DFT (PBEsol) run on FeS2Se2Ti2 (C2/m, monoclinic), at 5 GPa finished: volume per atom = 15.0 Å^3/atom
rigid-ion Morse (force field) run on ordered Ba0.5Sr0.5ZrO3 (Pmm2, orthorhombic), -3% uniaxial strain along [100] (remark: doubtful) finished: volume per atom = 14.3 Å^3/atom
PBE+D3(BJ) run on Pt2Se6Zr (P-3m1, trigonal), -2% uniaxial strain along [1-100] finished: volume per atom = 21.3 Å^3/atom
LAK run on perovskite potassium bismuthate finished: volume per atom = 15.2 Å^3/atom
CHGNet 0.3.0+D3(BJ) (machine-learned potential) run on rhombohedral lanthanum aluminum oxide (R-3c, rhombohedral), +3% biaxial strain in the (11-20) plane finished: volume per atom = 11.3 Å^3/atom [lab value: unstrained LaAlO3 (R-3c): volume 10.85 Å³/atom (diffraction)]
EAM (force field) run on Mo3TaW4 (Cmmm, orthorhombic) finished: volume per atom = 16.0 Å^3/atom
DFT (PBE) run on Mg2AsBr (R-3m) finished: volume per atom = 23.3 Å^3/atom
MACE-MPA-0 (machine-learned potential) run on AgCuO (Cmme, orthorhombic) finished: volume per atom = 15.8 Å^3/atom
PET-OMAD-S (machine-learned potential) run on PbSn4Se5 (I4/mmm) finished: volume per atom = 26.7 Å^3/atom
SevenNet-0 (machine-learned potential) run on AlCrFeZn (P4mm, tetragonal) finished: volume per atom = 12.8 Å^3/atom
DFT (PBE) run on AlBaCuH6 (F-43m, cubic) finished: volume per atom = 12.0 Å^3/atom
DFT (PBEsol) run on FeMn2Ni (P4/mmm, tetragonal) (remark: doubtful) finished: volume per atom = 10.2 Å^3/atom
MEAM (force field) run on CuPt (P4/mmm, tetragonal), at 3 GPa finished: volume per atom = 13.3 Å^3/atom
PBE+D3(BJ) run on rutile stannic oxide (P42/mnm, tetragonal) finished: volume per atom = 12.6 Å^3/atom [lab value: volume 11.97 Å³/atom (diffraction)]
DFT (LDA) run on Ga5Al3As4Sb4 (Cm), +2% uniaxial strain along [100] finished: volume per atom = 25.3 Å^3/atom
DFT (PBE) run on hawleyite (cadmium(II) sulfide), +1.5% biaxial strain in the (111) plane finished: volume per atom = 26.5 Å^3/atom [lab value: unstrained CdS (F-43m): volume 24.81 Å³/atom (diffraction)]